## Sn$_{2}$Ge$_{2}$C$_{3}$ (R3m)
r2SCAN results
ρ: 5.981 g/cc
average nearest-neighbor distance: 1.989 Å
a: 3.210 Å
cell parameter along the c axis: 78.14 Å
C-site bond length averaged over the 4 nearest neighbours: 1.937 Å

## Mn$_{4}$Ga intermetallic (I4/m)
PBEsol results
ρ: 8.719 g/cc
average nearest-neighbor distance: 2.395 Å
a: 6.298 Å
cell parameter along the c axis: 2.780 Å
Mn-site bond length averaged over the 12 nearest neighbours: 2.539 Å

## HfGeSn$_{2}$Se$_{8}$ (P-1)
r²SCAN+D3(BJ) results
ρ: 6.044 g/cc
average nearest-neighbor distance: 2.632 Å
a: 6.626 Å
lattice parameter b: 7.515 Å
cell parameter along the c axis: 7.517 Å
Ge-site bond length averaged over the 6 nearest neighbours: 2.597 Å

## FeCoPd intermetallic (Pnma)
PBEsol results
ρ: 9.962 g/cc
average nearest-neighbor distance: 2.494 Å
a: 4.412 Å
lattice parameter b: 4.143 Å
cell parameter along the c axis: 8.069 Å
Pd-site bond length averaged over the 12 nearest neighbours: 2.616 Å

## V$_{3}$Rh$_{2}$ intermetallic (C2/c)
r2SCAN results
ρ: 8.834 g/cc
average nearest-neighbor distance: 2.478 Å
a: 9.343 Å
lattice parameter b: 4.877 Å
conventional unit cell angle β: 108.8 degrees
Rh-site bond length averaged over the 12 nearest neighbours: 2.690 Å

## barium germanide (BaGe$_{6}$) (Cmcm)
r2SCAN results
ρ: 5.661 g/cc
average nearest-neighbor distance: 2.612 Å
a: 4.090 Å
lattice parameter b: 12.80 Å
cell parameter along the c axis: 12.84 Å
Ba-site bond length averaged over the 14 nearest neighbours: 3.578 Å
experiment: a = 4.769, b = 10.777, c = 12.385 Å (293 K, powder X-ray diffraction, on the paper's own axes)

## lanthanum scandium zinc nitride (LaSc$_{2}$ZnN) (P4/mmm)
PBEsol results
ρ: 5.248 g/cc
average nearest-neighbor distance: 2.452 Å
a: 4.430 Å
cell parameter along the c axis: 4.969 Å
La-site bond length averaged over the 2 nearest neighbours: 2.485 Å

## AlNaGeSe$_{4}$ (I-4)
PBEsol results
ρ: 3.938 g/cc
average nearest-neighbor distance: 2.454 Å
a: 6.446 Å
cell parameter along the c axis: 8.900 Å
Na-site bond length averaged over the 4 nearest neighbours: 2.916 Å

## Ti$_{2}$AuAg intermetallic (Pmm2)
r2SCAN results
ρ: 9.779 g/cc
average nearest-neighbor distance: 2.849 Å
a: 2.960 Å
lattice parameter b: 4.626 Å
cell parameter along the c axis: 4.968 Å
min. NN distance for Au: 2.848 Å

## GeGa$_{4}$Se$_{7}$ (P-3m1)
r²SCAN+rVV10 results
ρ: 5.738 g/cc
average nearest-neighbor distance: 2.562 Å
a: 3.740 Å
cell parameter along the c axis: 21.60 Å
Ga-site bond length averaged over the 6 nearest neighbours: 2.643 Å

## MgPbSeTe (P4mm)
r2SCAN results
ρ: 6.293 g/cc
average nearest-neighbor distance: 2.875 Å
a: 4.321 Å
cell parameter along the c axis: 12.38 Å
Mg-site bond length averaged over the 6 nearest neighbours: 3.082 Å

## LaGeNbO$_{6}$ (P-31c)
HSE06 results
ρ: 5.617 g/cc
average nearest-neighbor distance: 1.968 Å
a: 5.138 Å
cell parameter along the c axis: 10.35 Å
Ge-site bond length averaged over the 6 nearest neighbours: 1.896 Å

## strontium ruthenium oxide (SrRuO$_{3}$) (Imma)
r2SCAN results
ρ: 6.447 g/cc
average nearest-neighbor distance: 2.088 Å
a: 5.535 Å
lattice parameter b: 7.825 Å
cell parameter along the c axis: 5.630 Å
Ru-site bond length averaged over the 6 nearest neighbours: 1.990 Å
experiment: SrRuO3 (orthorhombic, Pnma): density 6.484 g/cm³

## cesium scandium telluride (CsScTe$_{2}$) (P6$_{3}$/mmc)
PBEsol results
ρ: 5.214 g/cc
average nearest-neighbor distance: 3.130 Å
a: 4.283 Å
cell parameter along the c axis: 17.37 Å
Cs-site bond length averaged over the 6 nearest neighbours: 3.700 Å

## HfCo2Ni2In3 (P-4m2)
r2SCAN results
ρ: 10.23 g/cc
average nearest-neighbor distance: 2.698 Å
a: 4.424 Å
cell parameter along the c axis: 6.287 Å
average distance from the In site to the atoms in its nearest-neighbour shell: 2.803 Å

## NdSBr (P4/nmm)
PBEsol results
ρ: 6.006 g/cc
average nearest-neighbor distance: 2.823 Å
a: 4.329 Å
cell parameter along the c axis: 7.560 Å
Br-site bond length averaged over the 12 nearest neighbours: 3.189 Å
experiment: NdSBr (monoclinic, P21/c): density 5.1 g/cm³ (X-ray density)